First-principles data

| crystal | symmetry | case | method | result | lab value |
|---|---|---|---|---|---|
| Li2SnGeSe3S | Cm | (100) biaxial strain, ε = -1.6% | r2SCAN | cell length a 8.575 Å; unit-cell parameter b 9.465 Å; lattice parameter c 5.996 Å; calculated density 4.138 g cm⁻³; mean nearest-neighbour distance 2.392 Å; shortest bond length from Ge to its first coordination sphere 2.239 Å | - |
| AuAgSn4 | P4/mmm | - | r2SCAN | cell length a 4.748 Å; lattice parameter c 6.773 Å; calculated density 8.480 g cm⁻³; mean nearest-neighbour distance 2.910 Å; mean Sn–neighbor distance (4 nearest neighbors) 2.916 Å | - |
| Na3EuBi2S6 | C2/m | - | PBEsol | cell length a 6.969 Å; unit-cell parameter b 12.07 Å; lattice parameter c 7.052 Å; calculated density 4.927 g cm⁻³; mean nearest-neighbour distance 2.825 Å; angle β between the conventional lattice vectors a and c 109.2 degrees | - |
| BaAg2Si2 | I4/mmm | - | r2SCAN | cell length a 4.571 Å; lattice parameter c 10.43 Å; calculated density 6.240 g cm⁻³; mean nearest-neighbour distance 2.711 Å; shortest bond length from Si to its first coordination sphere 2.365 Å; longest center-to-vertex distance in the Si coordination polyhedron 2.692 Å | - |
| Al2B4N3P3 | C222 | - | r2SCAN | cell length a 4.503 Å; unit-cell parameter b 13.43 Å; lattice parameter c 4.058 Å; calculated density 3.142 g cm⁻³; mean nearest-neighbour distance 1.767 Å; shortest bond length from P to its first coordination sphere 2.011 Å | - |
| HgZnS2 | Cm | - | r2SCAN | cell length a 13.21 Å; unit-cell parameter b 3.960 Å; lattice parameter c 6.979 Å; calculated density 6.086 g cm⁻³; mean nearest-neighbour distance 2.389 Å; angle β between the conventional lattice vectors a and c 99.41 degrees | - |
| LaPtAs | I41md | -1.5% biaxial strain in the (110) plane | r2SCAN | cell length a 4.246 Å; lattice parameter c 14.93 Å; calculated density 10.10 g cm⁻³; mean nearest-neighbour distance 2.707 Å; shortest bond length from La to its first coordination sphere 3.204 Å; longest center-to-vertex distance in the La coordination polyhedron 3.296 Å | - |
| Cu2SiS3 | Cmc2_1 | (010) biaxial strain, ε = +0.75% | r2SCAN | cell length a 10.99 Å; unit-cell parameter b 6.315 Å; lattice parameter c 6.087 Å; calculated density 3.951 g cm⁻³; mean nearest-neighbour distance 2.176 Å; shortest bond length from Cu to its first coordination sphere 2.276 Å | Cu2SiS3 (high-temperature form, Cmc21): a = 3.684, c = 6.004 Å (298 K, on the paper's own axes); unstrained Cu2SiS3 (high-temperature form, Cmc21): density = 3.81 g/cm³ |
| GaAlPSb | Pmc2_1 | - | HSE06 | cell length a 4.095 Å; unit-cell parameter b 7.092 Å; lattice parameter c 6.743 Å; calculated density 4.230 g cm⁻³; mean nearest-neighbour distance 2.449 Å; mean Ga–neighbor distance (4 nearest neighbors) 2.536 Å | - |
| N3Cl (chlorine azide) | Cmc2_1 | at 2 gigapascals | HSE06+D3 | cell length a 5.484 Å; unit-cell parameter b 11.38 Å; lattice parameter c 4.017 Å; calculated density 2.053 g cm⁻³; mean nearest-neighbour distance 1.303 Å; shortest bond length from Cl to its first coordination sphere 1.716 Å | - |
| YCuW2O8 | P-1 | - | PBEsol | cell length a 4.993 Å; unit-cell parameter b 5.982 Å; lattice parameter c 6.033 Å; calculated density 7.021 g cm⁻³; mean nearest-neighbour distance 1.859 Å | - |
| SO3 | P21/c | +3% biaxial strain in the (010) plane | r²SCAN+D3(BJ) | cell length a 6.277 Å; unit-cell parameter b 4.033 Å; lattice parameter c 9.223 Å; calculated density 2.423 g cm⁻³; mean nearest-neighbour distance 1.463 Å; shortest bond length from O to its first coordination sphere 1.408 Å | SO3 (P21/c): a = 6.2, b = 4.06, c = 9.31 Å (X-ray diffraction, on the paper's own axes); unstrained SO3 (asbestos-like form, P21/c): density = 2.42 g/cm³ |